{"formula": "MnP-type nickel monosilicide", "sg": "Pnma", "case": "under uniaxial strain of +2.4% in the [001] direction, other dimensions fixed", "xc": "GGA-PBE", "remark": "without LO-TO splitting", "highest zone-center phonon frequency [cm⁻¹]": 387, "measured": "NiSi (Pnma): highest zone-centre phonon = 398 cm⁻¹ (film, Raman scattering at room temperature)"}
{"formula": "tetragonal Ge₅OSe₄", "sg": "I4/mmm", "xc": "SevenNet-l3i5 (machine-learned potential)", "remark": "without LO-TO splitting", "highest zone-center phonon frequency [cm⁻¹]": 365}
{"formula": "trigonal CdZn₂Sn₃S₃Se₃", "sg": "P31m", "xc": "PET-OMAD-S (machine-learned potential)", "remark": "without LO-TO splitting", "highest zone-center phonon frequency [cm⁻¹]": 293}
{"formula": "rhombohedral LuYO₃", "sg": "R3̄c", "xc": "MACE-MPA-0 (machine-learned potential)", "remark": "without LO-TO splitting", "highest zone-center phonon frequency [cm⁻¹]": 634}